HSE gives LaYI₄Br₂ [C2, monoclinic] a volume per atom of 51.0 Å³/atom. r²SCAN predicts that WB₂ [P-6m2, hexagonal] has a volume per atom of 9.3 Å³/atom. Measurements on WB2 (P6/mmm) find a volume of 8.03 Å³/atom (diffraction). r²SCAN gives Y₂O₂Te [P-3m1, trigonal] a volume per atom of 19.0 Å³/atom. HSEsol predicts that SrSO₄ [Cmcm, orthorhombic] has a volume per atom of 14.2 Å³/atom. In experiments on SrSO4 (Pnma), the volume is 12.79 Å³/atom (diffraction). r2SCAN+rVV10 gives TaVO₄ [P2/c, monoclinic] a volume per atom of 10.8 Å³/atom. r2SCAN+U gives ZnIn₃V₄O₁₆ [P2/m, monoclinic] a volume per atom of 13.2 Å³/atom. HSE gives TlBaSnTaO₆ [F-43m, cubic] a volume per atom of 13.6 Å³/atom. r²SCAN gives beta-Hf₂O(PO₄)₂ a volume per atom of 13.1 Å³/atom. r2SCAN+rVV10 gives Zn₄CrN₄S [I-4, tetragonal] a volume per atom of 12.4 Å³/atom. r²SCAN predicts that PaOTe [P4/nmm] has a volume per atom of 23.3 Å³/atom. r2SCAN+rVV10 gives SrMgS2 [R-3m] a volume per atom of 22.1 Å³/atom. HSE predicts that LaTh₃CN₃ [Pm-3m, cubic] has a volume per atom of 17.9 Å³/atom. r2SCAN+rVV10 gives AcAl₃Te₆ [P4/ncc, tetragonal] a volume per atom of 34.4 Å³/atom. r²SCAN predicts that Y₂In₄O₉ [P-3c1, trigonal] has a volume per atom of 13.8 Å³/atom. r²SCAN predicts that NiGaSn [R-3m] has a volume per atom of 17.3 Å³/atom. r2SCAN+rVV10 predicts that ScInSe₂ [R3m, rhombohedral] has a volume per atom of 25.1 Å³/atom.